Within DFT (r2SCAN), PbPt6Ta (Amm2, no. 38) ((100) biaxial strain, ε = -0.5%) is found to have a mean atomic volume of 16.4 Å^3/atom. ordered FeP0.25Sb0.625As0.125 (Cm, no. 8) was studied in DFT (PBEsol) (remark: doubtful), where its mean atomic volume equals 14.6 Å^3/atom. AlRu5Mo4 (P4/mmm, no. 123) was studied in BEEF-vdW, where its mean atomic volume equals 14.7 Å^3/atom. Within PET-OMat-S (machine-learned potential), Cu2SiSe3 (Cc, no. 9) is found to have a mean atomic volume of 21.3 Å^3/atom. Li2GeTe3 (Cm, no. 8) (Imm2 site ordering) was studied in DFT (PBEsol), where its mean atomic volume equals 29.6 Å^3/atom. TiAg2BaSSe3 (Cm, no. 8) was studied in MACE-MPA-0 (machine-learned potential), where its mean atomic volume equals 27.2 Å^3/atom. NiPd3Mn2 (C2/m, no. 12) (-2.4% uniaxial strain parallel to [010]) was studied in DFT (PBEsol), where its mean atomic volume equals 13.5 Å^3/atom. TiHf2SiO8 (P2/m, no. 10) was studied in DFT (PBEsol), where its mean atomic volume equals 10.9 Å^3/atom. SnPt5Sb (P4/mmm, no. 123) (at p = 12 GPa) was studied in OFR2, where its mean atomic volume equals 16.5 Å^3/atom. CoW4Nb5 (P4/mmm, no. 123) was studied in DFT (r2SCAN), where its mean atomic volume equals 16.3 Å^3/atom. tetra-auricupride (CuAu) (+1.6% uniaxial strain parallel to [110]) was studied in WC, where its mean atomic volume equals 14.5 Å^3/atom. Experiment gives unstrained CuAu (P4/mmm) a volume of 14.39 Å³/atom (diffraction). ordered Mg0.2Cd0.4Hg0.4S (R3m, no. 160) (at p = 2 GPa) was studied in DFT (PBEsol), where its mean atomic volume equals 23.9 Å^3/atom. NbInCN (P-6m2, no. 187) was studied in vdW-DF3-opt2, where its mean atomic volume equals 12.2 Å^3/atom. As3N5 (C2/c, no. 15) was studied in DFT (r2SCAN), where its mean atomic volume equals 15.3 Å^3/atom. Within DFT (r2SCAN), BiAuSr2O6 (C2/m, no. 12) is found to have a mean atomic volume of 15.2 Å^3/atom. Ni5Co4Fe3 (Pmm2, no. 25) was studied in EAM (force field), where its mean atomic volume equals 11.2 Å^3/atom.